First-principles data

tetragonal Ti2Ta5W [P-4m2, no. 115] by PBEsol => DOS near E_F (about ±0.2 eV) 1.003 states/eV per atom, Voigt–Reuss–Hill shear modulus 57.80 GPa, Young's modulus E in the Hill approximation 158.1 GPa, elastic constant C11 296.3 GPa, elastic constant C12 140.3 GPa, elastic constant C13 156.7 GPa
orthorhombic Ba2HgSbBi [Cmc2_1, no. 36] by N12 => computed band gap 0.00 eV
orthorhombic Cu3Au4Pt [Pmmm, no. 47] by rVV10 => DOS near E_F (about ±0.2 eV) 0.326 states/eV per atom
monoclinic ordered ZrI0.5Cl0.5Br2 [Cm, no. 8], Cm order with 67% unlike pairs by r2SCAN+D3(BJ) => formation energy per atom -1.78 eV per atom
CdS [R3m], at 6 GPa by r2SCANh => computed lowest direct band-gap energy E_dir 2.392 eV [experimental value: CdS (P63mc) at ambient pressure: band gap 2.4 eV (295 K)]
tetragonal Co2FeGe [P4/mmm, no. 123] by MACE-MPA-0 (machine-learned potential) (remark: without LO-TO splitting) => top zone-centre optical mode 263 cm⁻¹
monoclinic VZr5C6 [C2/m, no. 12] by r²SCAN (remark: doubtful: two programs disagree under PBEsol) => formation energy per atom -0.91 eV per atom
tetragonal SnCa2O4 [I4/mmm, no. 139] by SevenNet-l3i5 (machine-learned potential) => volume per atom 14.2 Å^3/atom [experimental value: SnCa2O4 (Pbam): volume 13.02 Å³/atom (diffraction)]